1. Mg₂Ni₃In (P6₃/mmc), (112̄0) face, 7.6 Å thick film: HSE12s computed band gap 0.0 eV
2. SnZrO₃ (R3̄): LDA computed band gap 2.0 eV
3. BiAsSe (Pnma), (110) face, 5.2 Å thick film: HSE06 computed band gap 1.5 eV
4. TlIn₄I₅ (Immm), (100) face, 4.8 Å thick film: HSE03 computed band gap 3.2 eV
5. Ag3Cu (R-3m), (10-10) surface, 8.1 Å film: HSE06 computed band gap 0.0 eV
6. PtSbTe (P2₁3), (001) face, 9.8 Å thick film: HSE06 computed band gap 0.0 eV
7. HfNb₂Ir₉ (P3̄m1): OFR2 computed band gap 0.0 eV
8. Ca2RuZn6 (P-3m1), (0001) surface, 17.4 Å film: HSE06 computed band gap 0.0 eV
9. RuZn3 (I4/mmm), (100) surface, 9.3 Å film: r2SCAN computed band gap 0.0 eV
10. La3Ni2N3P2 (I4/mmm): HSE06 computed band gap 0.0 eV
11. Rh4Ni (Immm), (001) surface, 19.7 Å film: r2SCAN computed band gap 0.0 eV
12. Ca3Mg3In2Ga, (10-10) film, about 14 Å thick (on the ordered crystal's own axes): HISS computed band gap 0.0 eV
13. Nb2WSeS5 (Cm): HSE06+D3(BJ) computed band gap 0.0 eV
14. ordered Cd₀.₂₅Mg₀.₇₅S₀.₇₅Se₀.₂₅ (Amm2): MS2 computed band gap 2.4 eV
15. NbRh₅In₄ (P4/mmm), (101) face, 11.9 Å thick film: HSE06 computed band gap 0.0 eV
16. Mg₄La₂PtCu (Amm2), (010) face, 4.3 Å thick film: HSE06 computed band gap 0.0 eV
17. MgHg₂S₃ (Imm2), (010) face, 18.4 Å thick film: revTPSS computed band gap 1.1 eV
18. CuSO4 (P-42c), (101) surface, 11.8 Å film: HSE06 (remark: doubtful) computed band gap 1.6 eV
19. Zn₃Al (P4/mmm): LDA computed band gap 0.0 eV
20. Sn₂Ge₃C (Imm2): HISS computed band gap 0.0 eV
21. IrCo₂Ni₂Al₅ (P4mm), (110) face, 8.2 Å thick film: HSE06 computed band gap 0.0 eV
22. La₂Ru₂Al (Immm), (100) face, 4.0 Å thick film: r2SCAN+SOC computed band gap 0.0 eV
23. Rb₂LiAlH₆ (Fm3̄m), (110) face, 11.3 Å thick film: TM computed band gap 2.4 eV
24. CsRb₂Au₃Sb₂ (C2/m): HSE06 computed band gap 1.5 eV
25. CdTe (Pbca), (010) face, 9.2 Å thick film: HLE17 computed band gap 2.2 eV; vs observed: bulk CdTe (F-43m): band gap = 1.45 eV (bulk)
26. Ca3Cu2O5 (Immm), (010) surface, 3.8 Å film: HSE06 computed band gap 0.3 eV
27. ZrMo₂SiC₄ (P3m1), (112̄0) face, 3.4 Å thick film: PBEsol computed band gap 0.0 eV
28. Sc₃Au₂Zn₄ (C2/m): HISS+SOC computed band gap 0.0 eV
29. W₂Rh₃Zn (P4/mmm): r2SCAN computed band gap 0.0 eV
30. Hf₃Ru₂Ni (P4/mmm), (110) face, 9.0 Å thick film: optPBE-vdW computed band gap 0.0 eV
31. Ti3CN2 (P4/nmm), (100) surface, 4.5 Å film: HSE12s computed band gap 0.0 eV
32. GaAl2N3 (Cc): GW (G0W0 from HSE06) computed band gap 5.1 eV; vs observed: GaAl2N3 (alloy, P63mc): band gap = 4.87 eV (film, optical transmittance and reflectance)